Computed values

- chalcopyrite AsGa₂P (I4̄2d, tetragonal): DFT-HSE06 calculated energy gap 2.00 eV [observed: AsGa2P (alloy, F-43m): band gap = 2.0 eV (300 K)]
- Al3PSe3 (Pmm2): DFT-r2SCAN calculated energy gap 1.54 eV
- BrFeO₃Sr₂ (P4/nmm, tetragonal): DFT-r2SCAN calculated energy gap 2.04 eV
- MoRe3O8 (P1): DFT-r2SCAN calculated energy gap 0.00 eV
- CaI₆Th₂ (C2/m, monoclinic): r²SCAN+rVV10 calculated energy gap 0.48 eV
- MnF4 (I4/mmm): r²SCAN+U calculated energy gap 0.55 eV
- Cs2PbSn (C2/c): DFT-HSE06 calculated energy gap 1.20 eV
- Ba₃I₂O₅Tb₂ (P4₂/mnm, tetragonal): DFT-HSE06 (remark: 4f levels left out) calculated energy gap 4.97 eV